Simulation summary

- Hf<sub>4</sub>Ta<sub>5</sub>C<sub>5</sub>N<sub>4</sub> (I4/mmm): r²SCAN density 14.08 g/cm³, E<sub>coh</sub> 8.00 eV per atom, density of states at the Fermi level 0.22 per eV per atom
- NaNb2O4 (P-6m2): r²SCAN density 5.03 g/cm³, E<sub>coh</sub> 6.17 eV per atom, density of states at the Fermi level 0.30 per eV per atom
- LiBaI<sub>3</sub> (lithium barium iodide) (P2<sub>1</sub>/m): HSE calculated minimum direct band gap 4.12 eV
- beta-Bi<sub>2</sub>O<sub>3</sub>: r²SCAN+rVV10 shear modulus μ 34 GPa, E 80 GPa; vs expt.: Bi2O3 (β (tetragonal)): Young's modulus 90 GPa (490 nm film on fused quartz, (021) oriented, nanoindentation)
- ScFeH<sub>4</sub> (scandium iron hydride) (P4/mmm): r²SCAN magnetization M 0.00 μB/atom
- Tl<sub>2</sub>InBr<sub>3</sub> (thallium indium bromide) (Cmcm): a fit to the RPA's screening (on r²SCAN's bands) screening parameter μ 1.14 Å⁻¹
- Cs<sub>3</sub>Li<sub>2</sub>Au<sub>3</sub>S<sub>4</sub> (cesium lithium gold sulfide) (P2/m): r²SCAN+rVV10 magnetization M 0.00 μB/atom
- SrLa<sub>2</sub>TaAs<sub>5</sub> (strontium lanthanum tantalum arsenide) (P2<sub>1</sub>/m): r²SCAN density 7.03 g/cm³, energy relative to competing phases 40 meV/atom, E<sub>coh</sub> 4.79 eV per atom, density of states at the Fermi level 0.31 per eV per atom
- Zr3PdPt2Sn3 (P3m1): r²SCAN magnetization M 0.00 μB/atom
- Rb3NaMo2O8 (P-3m1): HSE average volume per atom 18.9 A^3/atom
- RbTh<sub>2</sub>Se<sub>6</sub> (rubidium thorium selenide) (Immm): HSEsol calculated band gap E<sub>g</sub> 0.00 eV
- SrPt3Au2 (P6/mmm): r²SCAN magnetization M 0.00 μB/atom
- ZrVF<sub>6</sub> (zirconium vanadium fluoride) (Fm-3m): harmonic phonons (r²SCAN+U, with PBE+U's Born charges) lowest optical phonon frequency at Γ from r2SCAN+U (negative if imaginary) 4 cm^-1, highest Γ-point phonon frequency without LO-TO splitting (r2SCAN+U) 632 cm^-1, wavenumber of the softest cell-doubling mode from r²SCAN+U (negative when imaginary) 8 cm^-1, r2SCAN+U most negative phonon frequency (0 if no imaginary modes) 0 cm^-1, highest lattice vibrational frequency from r2SCAN with a Hubbard U correction 645 cm^-1, ⟨ω<sub>ph</sub>⟩ (r2SCAN+U) 274 cm^-1
- beta-KSiH<sub>3</sub> (Pnma): HSE calculated minimum direct band gap 3.24 eV
- chiolite-type Na<sub>5</sub>Cr<sub>3</sub>F<sub>14</sub>: r²SCAN+U (remark: the magnetic order is undecided) maximum local magnetic moment 2.40 Bohr magnetons, saturation magnetic polarisation J<sub>s</sub> 0.00 T, energy of the lowest non-ferromagnetic order relative to the ferromagnetic state -1 meV per magnetic atom; vs expt.: Na5Cr3F14 (α): saturation moment per atom 0.135 μB (powder, extrapolated to 0 K)
- BaSO<sub>4</sub> (Cmcm): GGA-PBE calculated band gap E<sub>g</sub> 5.57 eV
- Pd<sub>5</sub>Cl<sub>14</sub> (palladium chloride) (C2/m): r²SCAN+rVV10 density 3.92 g/cm³, energy relative to competing phases 49 meV/atom, E<sub>coh</sub> 2.76 eV per atom
- BeMnCl<sub>4</sub> (beryllium manganese chloride) (Cmcm): r²SCAN+rVV10 ΔH<sub>f</sub> -1.64 eV per atom
- EuW2Si2C (P4/mmm): r²SCAN density 10.15 g/cm³, energy relative to competing phases 30 meV/atom, E<sub>coh</sub> 6.18 eV per atom, density of states at the Fermi level 0.44 per eV per atom
- FeNbSe<sub>3</sub> (iron niobium selenide) (P2<sub>1</sub>/m): r²SCAN+rVV10 magnetization M 0.00 μB/atom
- LiCoBeH<sub>6</sub> (lithium cobalt beryllium hydride) (F-43m): r²SCAN density 2.62 g/cm³, E<sub>coh</sub> 2.75 eV per atom
- Zr<sub>6</sub>Fe<sub>13</sub>Sb (zirconium iron antimonide) (I4/mcm): r²SCAN density 7.21 g/cm³, energy relative to competing phases 136 meV/atom, E<sub>coh</sub> 4.97 eV per atom, density of states at the Fermi level 0.63 per eV per atom
- GdPdPb (P-62m): GGA-PBE magnetization M 0.00 μB/atom
- K2MgCdBr6 (P21/c): r²SCAN average volume per atom 29.5 A^3/atom
- Cs<sub>2</sub>LiInF<sub>6</sub> (cesium lithium indium fluoride) (Fm-3m): HSE average volume per atom 16.8 A^3/atom
- Be5CN2 (I-4m2): GGA-PBE magnetization M 0.00 μB/atom
- ThGeTe (I4/mmm): GGA-PBE average volume per atom 27.4 A^3/atom
- Cs<sub>2</sub>OsO<sub>4</sub>Cl<sub>2</sub> (P-4): HSE calculated minimum direct band gap 1.94 eV
- tetragonal TiZnCu2S4 (I-4): r²SCAN ΔH<sub>f</sub> -0.90 eV per atom
- CeNiGeN (P4/nmm): r²SCAN magnetization M 0.00 μB/atom
- Dy<sub>3</sub>B<sub>8</sub>S<sub>11</sub>Cl<sub>3</sub> (P2<sub>1</sub>/m): r²SCAN+rVV10 average volume per atom 20.3 A^3/atom
- MgCuAs (magnesium copper arsenide) (R3): r²SCAN average volume per atom 18.8 A^3/atom; vs expt.: MgCuAs (P4/nmm): volume 16.31 Å³/atom (diffraction)